Calculated properties

ceria (CeO2) (space group Fm-3m) by r2SCAN, at 300 K with vibrations -> average volume per atom 13.6 Å^3/atom; vs observed: volume = 13.18 Å³/atom (298 K, diffraction)
orthorhombic LuFeO3, based on the r²SCAN + U crystal structure by PBEsol with its own U and V -> calculated band gap 3.19 eV; vs observed: optical gap = 2.06 eV (orthorhombic perovskite, powder, UV-visible absorbance)
sillenite-type Bi12GeO20 by revPBE -> bulk elastic modulus 42 GPa; vs observed: bulk modulus = 63.3 GPa
cobalt disulphide (space group Pa-3, No. 205) by vdW-DF-cx -> polycrystalline shear modulus G 85.2 GPa, polycrystalline Young's modulus E 211 GPa, Poisson's ratio (polycrystalline average) 0.236, elastic tensor component C11 258 GPa, elastic tensor component C12 70.4 GPa, elastic tensor component C13 70.4 GPa
potassium nonahydridorhenate(VII) (space group P-62m, No. 189) by revPBE -> average volume per atom 13.3 Å^3/atom; vs observed: volume = 12.30 Å³/atom (diffraction)
honeycomb sodium iridate by HSE06+D3 (remark: without LO-TO splitting) -> highest optical phonon frequency at Γ 605 1/cm
Hf3Ge2 (space group P4/mbm) by optB88-vdW -> formation enthalpy -0.67 eV atom⁻¹
C15 TaCo2 (space group Fd-3m, No. 227) by vdW-DF3-opt2 -> spin moment of cobalt 0.31 μ_B
Ce3Pd3Bi4 (space group I-43d, No. 220) by revTPSS -> magnetic moment 0.00 μ_B/atom
Li2MoO3(TeO3) (space group P21/c, No. 14) by BLYP -> average volume per atom 13.3 Å^3/atom; vs observed: volume = 12.17 Å³/atom (293 K, diffraction)
ferroelectric LN by BEEF-vdW -> unit-cell parameter a 5.188 angstrom, c lattice constant 14.100 angstrom; vs observed: a = 5.148 Å (trigonal, single crystal)
diamond cubic elemental silicon (space group Fd-3m, No. 227) by r2SCAN+rVV10 (remark: without LO-TO splitting) -> highest optical phonon frequency at Γ 521 1/cm; vs observed: highest zone-centre phonon = 520.4 cm⁻¹ (diamond cubic, Raman spectroscopy)
Rh2TiSn (space group I4/mmm) by optB86b-vdW -> formation enthalpy -0.74 eV atom⁻¹
Co3O4 (space group Fd-3m) by PBEsol -> formation enthalpy -1.07 eV atom⁻¹; vs observed: formation enthalpy = -891 kJ/mol (298 K)
c-trizirconium tetranitride (space group I-43d, No. 220), based on the r2SCAN crystal structure by HSE06 with spin-orbit coupling -> calculated band gap 1.53 eV; vs observed: band gap = 1.6 eV (cubic (c-Zr3N4))
CuHg(SeO3)2 (space group P21/c, No. 14) by PBEsol (remark: in its own antiferromagnetic order) -> magnetic moment 0.00 μ_B/atom